DFT results

| crystal | symmetry | case | measured | theory | E_f [eV per atom] |
|---|---|---|---|---|---|
| SnTe | Pm-3m | - | SnTe (Fm-3m): formation enthalpy = -60.67 kJ/mol, or -0.3144 eV/atom (298 K, mass spectrometry of the vapour) | r²SCAN+rVV10 | 0.00 |
| LiCu8 intermetallic | No. 2 | - | - | r²SCAN+rVV10 | 0.00 |
| orthorhombic perovskite NdGaO3 | - | - | - | r2SCAN | -2.93 |
| Mo5B6 | Cmmm | - | - | r2SCAN | -0.46 |
| ZnAl2GeN4 | No. 121 | - | - | r2SCAN | -0.95 |
| double perovskite Sr2AlTaO6 | - | - | - | r2SCAN | -3.37 |
| Li2ZnSnSe4 | I-42m | - | - | r²SCAN+rVV10 | -0.92 |
| TiVGaN | P63mc | no spin | - | r2SCAN | -1.09 |
| PdTeBrCl | No. 2 | - | - | rev-vdW-DF2 | -0.49 |
| Ba3ZnTiWO9 | No. 186 | - | - | r²SCANh | -2.94 |
| Tm2C2Te | No. 12 | - | - | r²SCAN+rVV10 | -0.95 |
| KBaCd2V3O11 | No. 14 | - | - | r²SCAN+U | -2.38 |
| Sr2Cu2ZnO2S2 | No. 139 | - | - | r²SCAN+rVV10 | -1.69 |
| Rb2TiSi3O9 | No. 176 | - | - | r2SCAN | -2.97 |
| lithium titanium nitride LiTi4N5 | No. 12 | - | - | r2SCAN | -1.78 |
| Sr8Sb10O27 | No. 148 | - | - | r2SCAN | -1.96 |